DFT results

According to PBEsol, the (110) YNiF$_{5}$ surface (C2/c, No. 15) (d$_{slab}$ = 10.1 Å) (remark: not the ground state) has a magnetic moment of 0.29 Bohr magnetons per atom. At the r2SCANh level, Bi8Te9S3 (Pm) shows a computed VBM–CBM gap of 1.33 eV. According to r2SCAN, the (010) Au$_{2}$Ag$_{6}$Sb surface (Immm, No. 71) (d$_{slab}$ = 4.3 Å) (remark: doubtful) has a vacuum work function of 4.06 eV. As measured, W (Pm-3n) has a volume of 16.42 Å³/atom (diffraction). According to EAM (force field), W (Pm-3n) has a volume per atom of 15.2 A^3/atom.